Compound	Space group	System	experiment	Theory	Remark	Formation energy [eV/atom]
Ta₃FeNi	Cmmm	superlattice, 1/1 stacking	-	r2SCAN	doubtful	0.0
YFeC₂	Cc	-	-	r2SCAN	-	-0.3
CuAuNiSn₂	P3m1	-	-	optPBE-vdW	doubtful: it includes the strain energy of another functional's geometry	0.0
L21 Co₂FeGa	-	-	formation enthalpy = -0.267 eV per atom (give or take 0.027, at 298 K, by direct synthesis calorimetry)	RPA@PBEsol	doubtful: it includes the strain energy of another functional's geometry	-0.2